{"compound": "AuSbSe2", "space_group": "R3m", "method": "MACE-MPA-0 (machine-learned potential)", "Hill shear modulus [GPa]": 7.03, "Young's modulus E in the Hill approximation [GPa]": 18.27, "elastic constant C11 [GPa]": 53.52, "elastic constant C12 [GPa]": 31.50, "elastic constant C13 [GPa]": 4.10, "elastic constant C33 [GPa]": 9.40}
{"compound": "rock salt MnO", "space_group": "Fm-3m", "measured": "shear modulus 68.7 GPa (manganosite, single crystal, 298 K, Hill average from single-crystal moduli), Young's modulus 176 GPa (polycrystal, 298 K), C11 223 GPa, C12 120 GPa, C44 79 GPa (rocksalt, 298 K), Poisson's ratio 0.299 (rock salt, 296 K, Hill average of single-crystal constants, pulse ultrasonics)", "method": "MACE-MPA-0 (machine-learned potential)", "remark": "not the ground state", "Hill shear modulus [GPa]": 65.48, "Young's modulus E in the Hill approximation [GPa]": 175.2, "elastic constant C11 [GPa]": 236.7, "elastic constant C12 [GPa]": 151.3, "elastic constant C44 [GPa]": 87.26, "Poisson's ratio (Hill)": 0.338}
{"compound": "rhombohedral HfMoCN", "space_group": "R3m", "method": "MACE-MPA-0 (machine-learned potential)", "Hill shear modulus [GPa]": 114.2, "Young's modulus E in the Hill approximation [GPa]": 296.1, "elastic constant C11 [GPa]": 407.7, "elastic constant C12 [GPa]": 193.0, "elastic constant C13 [GPa]": 164.0, "elastic constant C33 [GPa]": 339.1}
{"compound": "YVCu2Si4", "space_group": "P4mm", "method": "PET-MAD-S 1.6 (machine-learned potential)", "Hill shear modulus [GPa]": 71.12, "Young's modulus E in the Hill approximation [GPa]": 177.3, "elastic constant C11 [GPa]": 178.8, "elastic constant C12 [GPa]": 85.48, "elastic constant C13 [GPa]": 84.62, "elastic constant C33 [GPa]": 182.5}
{"compound": "NaCl-type MgSe", "method": "vdW-DF-cx", "Hill shear modulus [GPa]": 46.29, "Young's modulus E in the Hill approximation [GPa]": 112.1, "relative energy vs. the wurtzite polymorph [meV per atom]": -78.88, "Poisson's ratio (Hill)": 0.211, "polycrystalline longitudinal elastic wave velocity vl [km s⁻¹]": 5.562}
{"compound": "rhombohedral Na2ReMoO6", "space_group": "R-3", "method": "MACE-MPA-0 (machine-learned potential)", "Hill shear modulus [GPa]": 42.93, "Young's modulus E in the Hill approximation [GPa]": 114.8, "elastic constant C11 [GPa]": 202.6, "elastic constant C12 [GPa]": 77.14, "elastic constant C13 [GPa]": 83.09, "elastic constant C33 [GPa]": 164.9}
{"compound": "Ni3Ag3Sn2", "space_group": "Pmm2", "method": "MACE-MPA-0 (machine-learned potential)", "Hill shear modulus [GPa]": 29.82, "Young's modulus E in the Hill approximation [GPa]": 81.33, "Poisson's ratio (Hill)": 0.364, "polycrystalline longitudinal elastic wave velocity vl [km s⁻¹]": 3.829, "polycrystalline transverse sound velocity [km s⁻¹]": 1.773, "Debye temperature ΘD from the average sound velocity [K]": 235.3}
{"compound": "orthorhombic CoPt2Ni", "space_group": "Pmmm", "method": "EAM (force field)", "Hill shear modulus [GPa]": 60.91, "Young's modulus E in the Hill approximation [GPa]": 167.5, "Poisson's ratio (Hill)": 0.375, "polycrystalline longitudinal elastic wave velocity vl [km s⁻¹]": 4.294, "polycrystalline transverse sound velocity [km s⁻¹]": 1.919, "Debye temperature ΘD from the average sound velocity [K]": 275.9}